Computed values

When cubic VSrO3 [Pm-3m, No. 221] (under biaxial strain of -1% in the (110) plane) is calculated with LDA (remark: doubtful), the spin polarisation near the Fermi level is 7.30 % and the largest spin moment on one atom is 0.197 μB.

We ran GGA-PBEsol on Ni4Pt3PdSi8 [Pm, No. 6] (at 5 GPa) and found that its lattice constant a is 7.812 Å, its lattice constant b is 3.430 Å, its lattice constant c is 7.815 Å, its density is 9.159 g/cm³, its mean distance to the nearest neighbour is 2.315 Å and its shortest distance from Si to its first shell of neighbours is 2.244 Å.

When Hf3TiN4 [Pm-3m] is calculated with GGA-PBEsol, the bulk modulus is 292 GPa.

We ran PET-OMat-S (machine-learned potential) on Ru3ZrHfN5 [Imm2, No. 44] and found that its formation energy is -0.46 eV/atom.

When rutile SnO2 [P42/mnm] (+1.5% shear strain between [100] and [001]) is calculated with rigid-ion Morse (force field) (remark: without LO-TO splitting), the highest zone-center phonon is 858 cm-1. Experiment gives unstrained SnO2 (rutile, P42/mnm) a highest zone-centre phonon of 776 cm⁻¹ (B2g Raman).

We ran GGA-PBE on Co4MgGe6 [I-42m, No. 121] and found that its magnetic moment is 0.00 μB/atom.

When InN (under biaxial strain of -0.5% in the (11-20) plane) is calculated with PW91 (remark: without LO-TO splitting), the highest zone-center phonon is 533 cm-1. In the lab, InN (F-43m) shows a highest zone-centre phonon of 457 cm⁻¹ (film, Raman scattering).

We ran HSE06 on Al2BiLuO6 [P4/mmm, No. 123] and found that its computed smallest direct gap is 4.061 eV.

When GePbC2 [P-6m2, No. 187] is calculated with rev-vdW-DF2, the formation energy is 1.64 eV/atom.

We ran PET-OMat-S+D3(BJ) (machine-learned potential) on Ga2In2SSe3 [P3m1, No. 156] and found that its bulk modulus is 31 GPa.

We ran AM05 on ordered Cd0.5Zn0.5Te [R3m, No. 160] (under biaxial strain of -1.5% in the (0001) plane) and found that its volume is 30.7 Å³/atom.

We ran GFN1-xTB (tight binding) on ordered PbSe0.6Te0.4 [C2/m, No. 12] (under biaxial strain of -2.4% in the (0001) plane) and found that its energy relative to the unstrained cell is 8.413 meV/atom and its mean in-plane stress, positive in tension is -1.977 GPa.

When Zn4SSe2Te [I-4] is calculated with LDA, the hole mass (harmonic mean over directions) is 0.198 m_e.

When Pb3Si2C3 [P3m1, No. 156] is calculated with GGA-PBE, the density is 7.732 g/cm³, the mean distance to the nearest neighbour is 2.139 Å, the lattice constant a is 3.417 Å, the lattice constant c is 15.16 Å and the mean distance from the Pb site to its first shell of neighbours is 2.714 Å.

We ran GGA-PBEsol on alpha-cristobalite SiO2 [P41212] and found that its lattice constant a is 5.046 Å, its density is 2.227 g/cm³, its mean distance to the nearest neighbour is 1.620 Å, its shortest distance from O to its first shell of neighbours is 1.620 Å and its longest distance from O to its first shell of neighbours is 1.620 Å. In the lab, it shows a = 4.971, c = 6.918 Å (tetragonal) and a density of 2.26 g/cm³ (cristobalite, X-ray density, phase in fly ash sintered at 1200 C, X-ray diffraction).

When PbLiP [P42/mmc, No. 131] is calculated with GGA-PBEsol, the elastic constant C33 is 49.22 GPa and the elastic constant C44 is 4.32 GPa.

We ran GGA-PBEsol on rocksalt NbC [Fm-3m, No. 225] and found that its lattice constant a is 4.447 Å, its density is 7.923 g/cm³ and its mean distance to the nearest neighbour is 2.224 Å. As measured, it has a = 4.46 Å (fcc) and a density of 7.85 g/cm³ (NaCl type, X-ray density).

When NiRbBO3 [P212121, No. 19] is calculated with r²SCAN, the computed gap between filled and empty bands at the mesh's k-points, which can be wider than the band gap (0 if under 0.1 eV) is 2.27 eV.

We ran PET-OMat-S (machine-learned potential) on NbAs2 [Pa-3, No. 205] and found that its volume is 22.2 Å³/atom. As measured, NbAs2 (C2/m) has a volume of 18.01 Å³/atom (295 K, diffraction).

We ran GGA-PBEsol on ilmenite-type MnCoO3 (under biaxial strain of -0.8% in the (0001) plane) (remark: not the ground state) and found that its lattice constant a is 4.811 Å, its lattice constant c is 13.82 Å, its density is 5.819 g/cm³, its mean distance to the nearest neighbour is 1.900 Å, its shortest distance from Mn to its first shell of neighbours is 1.883 Å and its longest distance from Mn to its first shell of neighbours is 1.927 Å. Experiment gives unstrained MnCoO3 (ilmenite, R-3) a = 4.933, c = 13.71 Å (298 K).

We ran HSE06+D3(BJ)-ATM on AlB3P4 [Imm2, No. 44] and found that its computed band gap is 1.06 eV.

We ran PET-OMAD-S (machine-learned potential) on Sn3SiO8 [C2/m] and found that its volume is 11.0 Å³/atom.

When L10 ZnPt (under biaxial strain of +2% in the (001) plane) is calculated with PET-OMat-S (machine-learned potential), the lowest optical phonon at the zone centre (negative if imaginary) is 153.7 cm⁻¹.

When an isolated sheet of In3ScBi2Sb2Te12 (+3% in-plane biaxial strain) is calculated with HSEsol, the computed band gap is 0.57 eV.

We ran LAK on VTaO5 [Pm, No. 6] (remark: doubtful: it includes the strain energy of another functional's geometry) and found that its formation energy is -2.78 eV/atom.

When AlGaInP3 [Cm, No. 8] is calculated with GGA-PBE, the hole mass (harmonic mean over directions) is 0.275 m_e.

When Zn5MgO6 [P3m1, No. 156] is calculated with vdW-DF-C09, the formation energy is -1.85 eV/atom.

We ran r²SCAN on ScBiAu2O4 [P-3m1, No. 164] and found that its formation energy is -1.54 eV/atom.

We ran PBE+D3(BJ) on PtSn2TiS8 [P2/m, No. 10] and found that its lattice constant a is 6.266 Å, its lattice constant b is 3.573 Å, its lattice constant c is 10.83 Å, its density is 5.048 g/cm³, its mean distance to the nearest neighbour is 2.451 Å and its β of the conventional cell is 90.17 °.

When WNbSi4 [C2/m, No. 12] (under biaxial strain of +2.25% in the (100) plane) is calculated with GGA-PBE, the volume is 14.7 Å³/atom.

When AgCsO [I4/mmm, No. 139] (-0.75% axial strain in the [100] direction) is calculated with GGA-PBEsol, the lattice constant c is 6.155 Å, the density is 5.423 g/cm³, the mean distance to the nearest neighbour is 2.335 Å, the shortest distance from Cs to its first shell of neighbours is 2.934 Å, the longest distance from Cs to its first shell of neighbours is 3.085 Å and the mean transverse strain is 0.219 %. Experiment gives unstrained AgCsO (I4/mmm) a = 10.243, c = 6.168 Å (diffraction). Experiment gives unstrained AgCsO (KAgO type, I-4) a density of 5.1 g/cm³ (directly measured density).

When BaPbTiO4 [I4mm] is calculated with LDA+U, the volume is 14.2 Å³/atom.